Computed values

Formula; Symmetry; Case; Theory; Remark; Result; lab value
ordered Sn₀.₅Si₀.₅O₂; P2, No. 3; -; HSE06@PBE; -; calculated minimum direct energy gap 4.009 eV; -
Pb₂SSe₂Sn; Immm, No. 71; +1.5% uniaxial strain along [100]; r2SCAN+rVV10; -; "elastic strain energy 1.168 meV/atom; tension-positive uniaxial stress 0.917 GPa"; -
C₂GePb₃; C222₁, No. 20; -; MACE-MPA-0 (machine-learned potential); -; "Voigt–Reuss–Hill shear modulus 24.11 GPa; Hill-averaged Young's modulus 63.56 GPa; Poisson's ratio (Voigt–Reuss–Hill average) 0.318; vL (polycrystal) 3.215 km/s; transverse acoustic velocity vT in polycrystalline form 1.660 km/s; elastic-constant Debye temperature TD 195.4 K"; -
Al₂CGeMg; P3m1, No. 156; +1.2% uniaxial strain along [0001]; DFT (r2SCAN); -; "cell parameter a 3.739 angstrom; lattice parameter c 6.371 angstrom; mass per unit volume 3.507 g/cm3; avg. NN distance rNN 2.280 angstrom; min. Mg–1NN distance 2.695 angstrom; maximum first-shell bond length around magnesium 2.953 angstrom"; -
Pb₆SeTe₅; P2/m, No. 10; +4.5% shear strain between [100] and [001]; GFN1-xTB (tight binding); -; "elastic strain energy 22.11 meV/atom; shearing stress (τ) 5.422 GPa"; -
MgZnAl4O8; F-43m; +2.4% biaxial strain in the (001) plane; rigid-ion Morse (force field); -; "elastic strain energy 6.719 meV/atom; direction-averaged in-plane stress σip (positive for tension) 4.661 GPa"; -
AlAs₃Y₂; P6̄m2, No. 187; -; DFT-PBEsol; -; mean atomic volume 22.5 A^3/atom; -
ordered Mg₀.₅Zn₀.₅O; R3m, No. 160; +3% biaxial strain in the (0001) plane; DFT-PBE; -; "cell parameter a 3.369 angstrom; lattice parameter c 15.59 angstrom; mass per unit volume 3.957 g/cm3; avg. NN distance rNN 2.005 angstrom; min. Zn–1NN distance 2.008 angstrom; maximum first-shell bond length around zinc 2.044 angstrom"; -
C₃Ge₃PbSi₅; Pm, No. 6; -; WC; -; D(E) averaged from about 0.4 eV below to about 0.4 eV above EF 0.300 states/eV per atom; -
ordered In₀.₅Ga₀.₅P₀.₅Sb₀.₅; P3m1, No. 156; +3% shear strain between [1-100] and [11-20]; PET-OMAD-S (machine-learned potential); -; "elastic strain energy 1.090 meV/atom; shearing stress (τ) 0.441 GPa"; -
sinoite (N₂OSi₂); -; -2.4% biaxial strain in the (001) plane, other dimensions held; DFT-PBEsol; -; "avg. NN distance rNN 1.662 angstrom; min. O–1NN distance 1.625 angstrom; maximum first-shell bond length around oxygen 1.625 angstrom"; -
MnZn₄; Im3̄m, No. 229; -; LDA (VWN); "not the ground state; doubtful"; D(E) averaged from about 0.4 eV below to about 0.4 eV above EF 0.775 states/eV per atom; -
C₅Ge; P3m1, No. 156; +1.2% biaxial strain in the (0001) plane; DFT (LDA); -; mean atomic volume 7.6 A^3/atom; -
As₂In₃Sb; P3m1, No. 156; -; DFT-PBE; -; formation energy per atom -0.19 eV per atom; -
LaTaO4; Cmc21; -; DFT-PBE; -; "cell parameter a 3.972 angstrom; cell parameter along the b axis 14.99 angstrom; lattice parameter c 5.665 angstrom; mass per unit volume 7.557 g/cm3; avg. NN distance rNN 2.040 angstrom"; a = 3.948, b = 14.688, c = 5.679 Å (diffraction, on the paper's own axes)
F₆K₃Mo; Fm3̄m, No. 225; at 5 GPa; DFT-PBEsol; -; mean atomic volume 16.4 A^3/atom; -